DFT results

- K5NaSb2O8 in P2: DFT (PBEsol) (remark: doubtful: the cell and its end members may not have kept one structure) formation energy referenced to the P2/c phases of K3SbO4 and Na3SbO4 8.332 meV per atom
- Bi4SeS5 in Pm: HSE06@PBE computed direct band gap 0.929 eV
- Al2Ga2PAs2Sb in Cm: DFT (PBE) harmonic average of the effective mass of holes over crystal directions 0.172 mₑ
- wurtzite InP in P63mc, (10-10) surface, 14.3 Å film: Vashishta (force field) surface energy per unit area 0.50 J/m^2 [expt.: InP (F-43m): surface energy = 0.86 J/m² ((110) face, fracture surface energy)]
- ZrTaWMoAl12 in Pmm2: DFT (PBEsol) average distance d_avg from Zr to the 12 nearest atoms 2.846 Å
- orthorhombic indium monosulfide, (010) slab, 5.3 Å film: r2SCAN meta-GGA work function 4.70 eV
- Co2Ni2Cu3Pd in Pmm2: SevenNet-l3i5 (machine-learned potential) mean atomic volume 11.8 Å^3/atom
- BaSrHgAs2 in P3m1, (11-20) slab, 9.2 Å film: DFT (PBEsol) computed E_g 0.83 eV
- LaScAlGaO6 in R3: r2SCAN meta-GGA ΔH_f -3.20 eV/atom
- Al2Cu in P2/m, (001) slab, 19.6 Å film: DFT-LDA computed E_g 0.00 eV [expt.: bulk Al2Cu (Al2Cu type, I4/mcm): band gap = 0 eV (a metal, no gap)]
- K3SO2 in P3: PBE+D2 (remark: doubtful: it includes the strain energy of another functional's geometry) formation energy referenced to the P-62m phases of KS and KO -29.35 meV per atom
- chalcopyrite CuInSe2 in I-42d, (110) surface, 8.2 Å film: DFT (PBE) E_vac − E_VBM 4.99 eV [expt.: CuInSe2 (I-42d): ionisation energy = 5.65 eV (single crystal, (011) face, photoelectron spectroscopy)]